Calculated properties

Calculations on triclinic RbP₂H₃O₆ (P-1) with GW (G₀W₀@r2SCAN) yield a calculated largest gap near E_F of 8.471 eV and a calculated electronic gap between occupied and empty levels of 8.471 eV.
Calculations on a Pd substitutional on Ni in tetragonal Na₂NiH₄ (I4/mmm) (1/9 substitution) with HSE06 yield a density of states within about 0.4 eV of the Fermi energy of 0.127 states/eV per atom.
Calculations on monoclinic Sc₂Cu₅NiGe (Cm) with PBEsol yield a formation energy of -0.30 eV atom⁻¹.
Calculations on a Nb substitutional on Lu (site 2 of 2) in X1-lutetium monosilicate (1/8 substitution) with HSEsol yield a calculated largest gap near E_F of 3.137 eV, a calculated electronic gap between occupied and empty levels of 2.568 eV, a net spin magnetization integrated over the cell of 2 Bohr magnetons and a maximum site-projected spin moment of 1.180 Bohr magnetons. When undoped Lu2SiO5 (C2/c) is measured, the optical gap is 6.6 eV (8 K).
Calculations on tetragonal Pb₄CdS₅ (I4) with PET-OMat-S (machine-learned potential) yield a formation energy of -0.53 eV atom⁻¹.
Calculations on the (010) orthorhombic AuAg₅Zn₆ surface (Cmmm) (19.7-Å-thick slab) with HSE06 (remark: doubtful: it includes the strain energy of another functional's geometry) yield a surface energy γ of 0.92 J/m2.
Calculations on K3PtH5 (P4/mbm) with r2SCAN yield a cell length a of 7.348 Å and a length of lattice vector c of 5.718 Å.
With v2-sregTM, we obtain for the (100) surface of CaCo2BP (I4mm) (3.6 Å film) a density of states within about 0.2 eV of the Fermi energy of 1.024 states/eV per atom.
Calculations on a neutral C vacancy in ZrNb3CN3 (P3m1) (32-atom cell) with HSE03 yield a density of states within about 0.4 eV of the Fermi energy of 0.313 states/eV per atom.
Calculations on a 2D sheet of rhombohedral YZnPS (R-3m) (layer count 1) with r2SCAN+D3(BJ)-ATM yield an ionization energy of 6.48 eV.
With r2SCAN, we obtain for alpha-elemental chromium a density of states within about 0.2 eV of the Fermi energy of 0.605 states/eV per atom and a Fermi-surface average of v_F of 5.631 10⁵ m/s.
Calculations on the (11-20) surface of Hg3ZnTe4 (R3m) (11.3 Å film) with r2SCAN yield a surface energy γ of 0.16 J/m2.